crystal	symmetry	case	functional	remark	result	lab value
K5AuAs2	P63/mmc	+1.6% biaxial strain in the (10-10) plane, other dimensions held	PBE+D4	-	calculated direct band gap 0.356 eV	-
tetragonal ordered Mg₁.₅Cd₁.₅As₂	#111	-	PET-OMat-S (machine-learned potential)	without LO-TO splitting	ω_max(Γ) 279 cm⁻¹	-
B2 TiCo	#221	-	DFT-LDA	doubtful	mean atomic volume 12.2 Å³ per atom	-
hexagonal In₂Mn₂N₃Cl₃	#187	on the lattice of Y2Mn2N3Cl3	PBE+U	-	mean density of states in a window of roughly ±0.2 eV centred on E_F 0.224 states/eV per atom; spin polarisation near the Fermi level 70.68 %; highest spin moment of any atom 4.444 μB	-
triclinic Ga₂ScAlO₆	#1	+1% biaxial strain in the (100) plane	DFT (PBEsol)	-	energy difference ΔE with respect to the unstrained lattice 1.423 meV per atom; average in-plane stress (tensile positive) 2.035 GPa	-
Cu2CoSnSe4	Fmm2	+2.25% shear strain between [100] and [010]	PET-OMat-S (machine-learned potential)	-	energy difference ΔE with respect to the unstrained lattice 0.521 meV per atom; shearing stress 0.310 GPa	-
rhombohedral PdFe	#166	-	revPBE	-	net spin moment 1.58 Bohr magnetons per atom	Fe0.5Pd0.5 (alloy, Fm-3m): saturation moment per atom = 1.586 μB
monoclinic Mo₃ReS₅Se₃	#6	-	GFN1-xTB (tight binding)	doubtful: it relaxed to a cell whose proportions differ from the given one's by over 8%	mean density of states in a window of roughly ±0.4 eV centred on E_F 0.237 states/eV per atom	-
orthorhombic Sr₄Ni₂O₇	#64	-	PBE+U	-	calculated gap between occupied and unoccupied bands at the sampled k-points (may overestimate the band gap, reported as 0 below 0.1 eV) 0.39 eV	-
1T-HfS2	P-3m1	-	PBE+D3(BJ)	-	mean atomic volume 21.5 Å³ per atom	-
cubic BN	-	-1% biaxial strain in the (001) plane	GFN1-xTB (tight binding)	-	calculated E_gap 9.82 eV	unstrained BN (zinc blende, F-43m): band gap = 6.2 eV (soft x-ray emission spectroscopy)
monoclinic HfNb₂C₃	#12	-	DFT (PBE)	-	E_form -0.76 eV per atom	-